{"formula": "triclinic CuCrO3", "sg": "P-1, triclinic", "xc": "r²SCAN+U", "Cr quadrupolar coupling magnitude [MHz]": 19.0, "highest ν_NQR(Cr) [MHz]": 10.7}
{"formula": "Y3Cu4Sn2Si2", "sg": "Immm", "xc": "r2SCAN meta-GGA", "imaginary part of the interband dielectric function at 3 eV": 15, "imaginary part of the interband dielectric function at 5 eV": 9.4}
{"formula": "tetragonal LaYGa6", "sg": "P4/mmm, tetragonal", "xc": "r2SCAN meta-GGA", "perceptual lightness L*": 89, "redness (a*)": 0.00, "b*": 0.00, "chroma in the CIE L*a*b* colour space": 0.00}
{"formula": "tetragonal silver(I) sulfide (Ag2S)", "sg": "P4/nmm, tetragonal", "xc": "r²SCAN+rVV10", "average volume per atom [A^3/atom]": 22, "experiment": "Ag2S (P21/c): volume 17.97 Å³/atom (diffraction)"}
{"formula": "cubic Nb6PtSb", "sg": "Pm-3, cubic", "case": "121Sb Mössbauer effect", "xc": "r2SCAN meta-GGA", "chemical isomer shift of antimony with respect to InSb [mm/s]": 3.09, "Mössbauer quadrupole coupling of antimony [mm/s]": 0.00}
{"formula": "orthorhombic K2Cu2ZrTe4", "sg": "C222, orthorhombic", "xc": "r²SCAN+rVV10", "average volume per atom [A^3/atom]": 30}
{"formula": "triclinic C30H36S4", "sg": "P-1, triclinic", "xc": "r²SCAN+rVV10", "average QTAIM atomic volume of C [Å³]": 9.9, "average QTAIM atomic volume of H [Å³]": 6.7, "average QTAIM atomic volume of S [Å³]": 25.6}
{"formula": "Cs2GdHoSe4", "sg": "P-3m1", "xc": "r²SCAN+rVV10", "remark": "4f levels left out", "calculated direct band gap [eV]": 2.19}
{"formula": "tetragonal CuZnRhF6", "sg": "P4_2nm, tetragonal", "xc": "r2SCAN meta-GGA", "m_e* (DOS) [m_0]": 3.2, "electron effective density of states (Nc) at room temperature [per cm³]": 1.4e+20, "energy separation between the two lowest conduction bands [eV]": 0.00, "effective mass of holes [m_0]": 40, "m_dh* [m_0]": 40, "valence-band effective DOS at room temperature [per cm³]": 6.3e+21}
{"formula": "rhombohedral Ba2Pt6GaP", "sg": "R-3m, rhombohedral", "xc": "r2SCAN meta-GGA", "stiffness matrix element C11 [GPa]": 173, "stiffness matrix element C12 [GPa]": 94.8, "stiffness matrix element C13 [GPa]": 101, "stiffness matrix element C33 [GPa]": 150, "stiffness matrix element C44 [GPa]": 27.2, "stiffness matrix element C14 [GPa]": -8.9}
{"formula": "Fe4Ni3Pt", "sg": "Pmma", "xc": "HSE06 hybrid DFT", "calculated E_g [eV]": 0.0}
{"formula": "tetragonal TiTaRh6", "sg": "P4/mmm, tetragonal", "xc": "r2SCAN meta-GGA", "mean net atomic charge of Ti from Bader analysis [e]": 1.56, "mean net atomic charge of Ta from Bader analysis [e]": 1.59, "mean net atomic charge of Rh from Bader analysis [e]": -0.53}
{"formula": "trigonal RbNpVBr6", "sg": "P-31c, trigonal", "xc": "r²SCAN+U+rVV10", "formation energy from the elements [eV per atom]": -1.7}
{"formula": "rhombohedral Zr6CON2", "sg": "R3, rhombohedral", "xc": "r2SCAN meta-GGA", "perceptual lightness L*": 70, "redness (a*)": 4, "b*": 2, "chroma in the CIE L*a*b* colour space": 5}
{"formula": "orthorhombic Rb4Ta2S11", "sg": "Pca2_1, orthorhombic", "xc": "r²SCAN+rVV10", "hole eff. mass (b direction) [m_0]": 4.2, "effective hole mass along the crystallographic c axis [m_0]": 21, "m*_h,a [m_0]": 29}
{"formula": "cubic MgNiSn", "sg": "F-43m, cubic", "xc": "r2SCAN meta-GGA", "perceptual lightness L*": 77, "redness (a*)": 4, "b*": 12, "chroma in the CIE L*a*b* colour space": 13}
{"formula": "triclinic HgMnBr5", "sg": "P-1, triclinic", "xc": "HSE06 hybrid DFT", "calculated E_g [eV]": 1.1}
{"formula": "HgScI3", "sg": "C2/m", "xc": "r²SCAN+rVV10", "average volume per atom [A^3/atom]": 41}
{"formula": "C10H20MnO12", "sg": "P-1", "xc": "r²SCAN+U+rVV10", "compression modulus [GPa]": 25}
{"formula": "RbEu3F10", "sg": "Fm-3m", "case": "151Eu Mössbauer spectrum", "xc": "r2SCAN meta-GGA", "chemical isomer shift of europium with respect to EuF3 [mm/s]": 2.1}
{"formula": "tetragonal SrHgBr4", "sg": "I4_1/a, tetragonal", "xc": "HSE06 hybrid DFT", "calculated E_g [eV]": 3.3}
{"formula": "trigonal MnInGaF6", "sg": "P312, trigonal", "xc": "r²SCAN+U", "magnetisation μ_0M [T]": 0.39}
{"formula": "Ba6SbS2Cl3", "sg": "C2/m", "xc": "r²SCAN+rVV10", "number of electrons in occupied 3p states per S atom": 5.4, "S 3p-band center vs. E_F (occupied states) [eV]": -4.00, "number of electrons in occupied 3p states per Cl atom": 5.8, "Cl 3p-band center vs. E_F (occupied states) [eV]": -6.60}
{"formula": "Mn2AsPO7", "sg": "Cm", "xc": "r²SCAN+U", "mean net atomic charge of Mn from Bader analysis [e]": 1.61, "mean net atomic charge of As from Bader analysis [e]": 2.90, "mean net atomic charge of P from Bader analysis [e]": 3.88, "mean net atomic charge of O from Bader analysis [e]": -1.43}